DFT (PBE) predicts that tetragonal ordered CoGa0.5Al0.5 (P4/mmm) ((100)-plane biaxial strain: -0.8%) has a cell length c of 5.672 Å, a density ρ of 7.611 g/cc, an average distance from each atom to its closest neighbor of 2.477 Å, a shortest center-to-vertex distance in the Co coordination polyhedron of 2.476 Å, a first-shell Co bond distance (max.) of 2.480 Å and an out-of-plane strain ε⊥ for the (100) orientation of 1.061 %.

r2SCAN+rVV10 predicts that monoclinic Pt1 S4 W1 (P2/m) has a unit cell dimension a of 5.444 Å, a unit cell dimension b of 3.411 Å, a cell length c of 6.187 Å, a density ρ of 7.333 g/cc, an average distance from each atom to its closest neighbor of 2.400 Å and an angle between the a and c axes of the conventional cell of 91.69 °.

PBE+D3 gives rhombohedral K1 Lu1 S2 (R-3m) an average volume per atom of 24.4 Å³ per atom. Experiment gives it a volume of 24.61 Å³/atom (301 K, diffraction).

DFT (PBE) predicts that orthorhombic Fe3 Hg1 Ni4 (Pmmm) has a near-Fermi-level density of states (DOS, window half-width ≈ 0.2 eV) of 0.814 states/eV per atom, a spin polarization near the Fermi level of -56.58 % and a largest single-site spin moment (m_max) of 2.805 μ_B.

PET-OMat-S (machine-learned potential) gives FeCo6Pt (P4/mmm) (-0.75% biaxial strain in the (110) plane) an E_strained − E_unstrained of 1.297 meV atom⁻¹ and an average in-plane normal stress (+ tensile, − compressive) of -2.396 GPa.

DFT (PBEsol) predicts that Sc4N3F3 (C2) has an average distance from the Sc site to the atoms in its nearest-neighbour shell of 2.149 Å.

PBE+D3(BJ) gives kieserite-type MgH2SeO5 (+3% axial strain in the [010] direction) a calculated Eg of 3.24 eV.

DFT (PBEsol) gives orthorhombic Cu1 H6 Mg1 Sn2 (Amm2) a near-Fermi-level density of states (DOS, window half-width ≈ 0.2 eV) of 0.130 states/eV per atom.

DFT-LDA predicts that orthorhombic Cr2 Nb1 Si6 (C222) ((001)-plane biaxial strain: +2%) has a near-Fermi-level density of states (DOS, window half-width ≈ 0.2 eV) of 0.430 states/eV per atom.

r2SCAN meta-GGA gives tetragonal Br1 Na1 Si1 Sr2 (P4mm) an average volume per atom of 43.5 Å³ per atom.

PBEsol0 predicts that orthorhombic In1 O4 V1 (Cmmm) has a calculated minimum direct band gap of 2.725 eV.

DFT (PBE) predicts that trigonal Al1 Ga2 N2 P1 (P3m1) ((0001)-plane biaxial strain: -1.5%) has a unit cell dimension a of 3.348 Å, a cell length c of 17.05 Å, a density ρ of 4.524 g/cc, an average distance from each atom to its closest neighbor of 2.018 Å, a shortest center-to-vertex distance in the Al coordination polyhedron of 1.911 Å and a first-shell Al bond distance (max.) of 1.997 Å.

r2SCAN meta-GGA predicts that trigonal Cr1 Hf1 N2 (P3m1) (with the lattice vectors of HfWN2) has a magnetic moment of 0.83 μB per atom.

r2SCAN meta-GGA gives tetragonal ordered Sc0.5In0.5N (P4/mmm) (+2% axial strain in the [001] direction) (remark: without LO-TO splitting) an ω_max(Γ) of 495 1/cm.

HSE06 hybrid DFT predicts that tetragonal Br1 Cl1 Ti1 (P4/nmm) has a calculated Eg of 3.34 eV.

DFT (PBE) gives orthorhombic Hf1 O6 Sr2 Zr1 (Amm2) a density ρ of 6.237 g/cc, an average distance from each atom to its closest neighbor of 2.184 Å, a unit cell dimension a of 8.308 Å, a unit cell dimension b of 5.872 Å, a cell length c of 5.905 Å and a mean distance d_avg of the 4 nearest atoms from the Hf site of 2.059 Å.